Computed values

With r2SCAN+rVV10, we obtain for SrGeSeS [Cmc2₁] a formation energy from the elements of -1.38 eV atom⁻¹. With r²SCAN, we obtain for Ca3B2N4 [R-3m] a net magnetic moment μ of 0.00 μB/atom. With r²SCAN, we obtain for RhAsS [P2₁3] a formation energy from the elements of -0.74 eV atom⁻¹. Calculations on Li₃YBi₂S₆ [P3̄m1] with r2SCAN+D4 yield an atomic volume of 20.8 A^3/atom. With r²SCAN, we obtain for double perovskite Ba₂SmTaO₆ [I4/m] (remark: 4f moments left out) a net magnetic moment μ of 0.00 μB/atom. With r2SCAN+rVV10, we obtain for NaCu₂S₂ [P3̄m1] an ωp (maximum over directions) of 3.32 eV and a plasma frequency anisotropy (ωp,max − ωp,min) of 1.82 eV. With r2SCAN+rVV10, we obtain for K₃AuS₃ [Immm] a calculated VBM–CBM gap of 0.48 eV. Experimentally, NiCrO4 (Cmcm) has a volume of 11.51 Å³/atom (diffraction). Calculations on NiCrO₄ [Cmmm] with r²SCAN yield an atomic volume of 9.0 A^3/atom. In experiments on Au3Zn (Cmce), the volume is 16.26 Å³/atom (diffraction). Calculations on Au3Zn [I4/mmm] with r²SCAN yield an atomic volume of 16.6 A^3/atom. Calculations on TcRh₅ [P6̄m2] with r²SCAN yield a theoretical density of 12.28 g/cm3, an E_hull (compound itself excluded from the hull) of 62 meV/atom, an E_coh per atom of 5.62 eV atom⁻¹ and a DOS at the Fermi level of 1.21 per eV per atom. Calculations on CaZn₂P₂ [P3̄m1] with HSE06 yield a net magnetic moment μ of 0.00 μB/atom. Calculations on LaIrP [I4₁md] with phonons alone in PBEsol, at 300 K yield an electronic mean free path ℓ at room temperature of 1.9 nm. With r2SCAN+rVV10, we obtain for Cs2AgSbI6 [R-3] an atomic volume of 42.0 A^3/atom. With r²SCAN, we obtain for Ti₂Mo [I4/mmm] an atomic volume of 16.5 A^3/atom. In experiments on Cu2O (Pn-3m), the band gap is 2.1 eV (298 K). With HSE06, we obtain for cuprite Cu₂O a calculated VBM–CBM gap of 2.03 eV. Calculations on BaCdTe₂ [Cmc2₁] with r2SCAN with independent particles and vdW-DF-cx's gap yield an IPA optical dielectric constant of 8.52 and a polarization anisotropy of the absorption onset of 0.29 eV. Calculations on Na₂CaAu₃ [P3̄m1] with r²SCAN yield a net magnetic moment μ of 0.00 μB/atom. With Boltzmann equation in PET-MAD, on a structure that the potential relaxed and DFT didn't, we obtain for K₂SnTe₅ [I4/mcm] (temperature: 300) an average lattice thermal conductivity at room temperature from the Boltzmann transport equation with a machine-learned potential of 0.65 W m⁻¹ K⁻¹, a largest eigenvalue of the κl tensor at room temperature (MLIP + BTE) of 1.01 W m⁻¹ K⁻¹, a κL along the lowest-κ direction at room temperature (MLIP, BTE) of 0.47 W m⁻¹ K⁻¹, a max-to-min anisotropy ratio of the phonon thermal conductivity at room temperature from BTE calculations with a machine-learned force field of 2.17, a Tr(κL)/3 of the isotope-pure crystal at room temperature from the phonon Boltzmann equation with an ML interatomic potential of 0.65 W m⁻¹ K⁻¹ and an average phonon linewidth as a percentage of frequency at room temperature from a BTE calculation with a machine learning potential (MLP) of 3.6 %. With HSE06, we obtain for BeBrCl [Cmc2₁] a calculated smallest direct band-gap energy Eg,dir of 7.06 eV. With r2SCAN+rVV10, we obtain for AgBi2S3Cl [P21/m] an electric field gradient Vzz at the Cl site of -5.27 10²¹ V/m², an asymmetry parameter of the electric field gradient at the chlorine site of 0.72, a ³⁵Cl nuclear quadrupole resonance frequency of 5.63 MHz and a ³⁵Cl nuclear quadrupole coupling constant of 10.41 MHz. Calculations on AgZnIn₄ [I422] with r²SCAN yield a theoretical density of 7.88 g/cm3, an E_hull (compound itself excluded from the hull) of 32 meV/atom and a DOS at the Fermi level of 0.36 per eV per atom. Calculations on LiIn₂SbO₆ [Pmn2₁] with HSE06 yield a calculated VBM–CBM gap of 3.63 eV. With HSE06, we obtain for Li4CaSb2 [P63/mmc] a calculated smallest direct band-gap energy Eg,dir of 1.53 eV. With HSE06, we obtain for CsSrBr₃ [Pnma] a calculated smallest direct band-gap energy Eg,dir of 5.80 eV.